Simulation summary

| Formula | Space group | Case | observed | Functional | Remark | Result |
|---|---|---|---|---|---|---|
| CdHgSSe | P3m1, #156 | biaxially strained by -2.4% in the (0001) plane | - | AM05 | - | average volume per atom 26.4 Å3/atom |
| CdMnS2 | Cm, #8 | - | - | r²SCAN | - | average electron effective mass 0.24 m0 |
| C2H7N3Se2 | P-1 | - | - | rVV10 | - | frequency of the lowest Γ-point optical mode (negative values denote imaginary frequencies) 26.24 cm-1 |
| LiHf2Cl6 | P-31m, #162 | - | - | HSE | - | formation energy -1.58 eV atom⁻¹ |
| SnS2 | - | nanosheet, +2% in-plane biaxial strain | - | PBEsol+D3(BJ) | - | strain energy 8.357 meV atom⁻¹; average in-plane stress (tensile positive) 1.738 N/m |
| K3In2Br5 | I4/mmm | - | - | GW (G0W0 from r2SCAN) | - | computed energy band gap 3.14 eV |
| Pb4ZnSeTe4 | R3m, #160 | - | - | HSE | - | computed energy band gap 0.56 eV |
| SnNbMo2S8 | P-6m2, #187 | - | - | HSE06+D3(BJ) | - | average volume per atom 18.0 Å3/atom |
| V5S8 | C2/m, #12 | biaxially strained by +1.5% in the (100) plane | - | HSE | - | computed energy band gap 0.80 eV |
| YSc2AlN4 | Pmmm | - | - | GW (G0W0 from PBE) | - | computed minimum vertical band gap 1.193 eV |
| monoclinic ZrO2 | P21/c | +6.75% shear strain between [100] and [010] | - | r²SCAN | - | average electron effective mass 2.12 m0 |
| RhPt5 | Cmmm, #65 | - | - | PET-OMat-S (machine-learned potential) | - | B0 234 GPa |
| Li2CaAg2Bi2 | R-3m | - | - | WC | doubtful: it includes the strain energy of another functional's geometry | formation energy -0.44 eV atom⁻¹ |
| Al2SnTe | I-42d, #122 | - | - | r²SCAN | - | hole conductivity effective mass (directional harmonic mean) 0.216 m0; Hill-averaged shear modulus GH 26.43 GPa; modulus of elasticity (Hill average) 66.73 GPa; stiffness matrix element C11 70.44 GPa; stiffness matrix element C12 36.15 GPa |
| Cu2NiO2 | C2/c, #15 | 90° magnetic spiral | - | LDA+U | - | net magnetization 0.00 μ_B/atom |
| cubic perovskite BaMoO3 | Pm-3m, #221 | - | formation enthalpy -1227 kJ/mol (give or take 0.031, at 298 K, by bomb calorimetry and emf) | GGA-PBEsol | - | formation energy -2.56 eV atom⁻¹ |
| W3S2 | I4/mmm, #139 | - | - | LDA | - | average volume per atom 16.0 Å3/atom |
| Cs3RbSe2 | P-4m2 | - | - | GGA-PBEsol | - | average volume per atom 46.4 Å3/atom |
| ScAlN2 | C2/m | - | - | GGA-PBEsol | - | average volume per atom 9.9 Å3/atom |
| cubic CaSiO3 perovskite | Pm-3m | at 3 GPa | CaSiO3 (P-1) at ambient pressure: volume 13.36 Å³/atom (diffraction) | LDA | - | average volume per atom 8.7 Å3/atom |
| SrZnO2 | Cmcm | - | SrZnO2 (Pnma): volume 13.90 Å³/atom (diffraction) | r²SCAN | - | average volume per atom 13.8 Å3/atom |
| C2H6Hg | P21/c | at 1 GPa | - | r2SCAN+rVV10 | - | average volume per atom 9.6 Å3/atom |
| MnFe2PdPt2 | P4mm, #99 | - | - | MACE-MPA-0 (machine-learned potential) | not the ground state | B0 180 GPa |
| Sc4RhAu2Ga | R-3m, #166 | pressure: 6 GPa | - | r²SCAN | - | average volume per atom 17.8 Å3/atom |
| CuZrN2 | P3m1, #156 | - | - | GGA-PBEsol | without LO-TO splitting | highest Γ-point phonon frequency 633 cm-1 |
| In3NAs2 | P3m1 | at 2 GPa | - | LDA | - | computed energy band gap 0.00 eV |
| AlBNAs | P3m1, #156 | - | - | HLE17 | - | near-Fermi-level density of states (DOS, window half-width ≈ 0.4 eV) 0.156 states/eV per atom |
| Ti2RuNiBi2 | I-42d, #122 | - | - | vdW-DF3-opt1 | - | average electron effective mass 0.92 m0 |
| Pb6ZnSTe6 | R3m, #160 | - | - | r²SCAN | - | density ρ 7.728 g/cc; average nearest-neighbour interatomic distance 3.062 Å; a-axis length 4.467 Å; lattice constant c 78.56 Å; average distance from the Zn site to its 6 nearest neighbors 3.014 Å |
| Pt2Ni3B2 | C2/m, #12 | pressure: 4.5 GPa | - | GGA-PBEsol | - | near-Fermi-level density of states (DOS, window half-width ≈ 0.2 eV) 0.486 states/eV per atom |
| YCdAl4 | F-43m, #216 | - | - | SevenNet-0 (machine-learned potential) | without LO-TO splitting | highest Γ-point phonon frequency 336 cm-1 |
| CoNi2Cu3Al6 | Pm, #6 | biaxially strained by +1.5% in the (001) plane | - | r²SCAN | doubtful | average volume per atom 12.4 Å3/atom |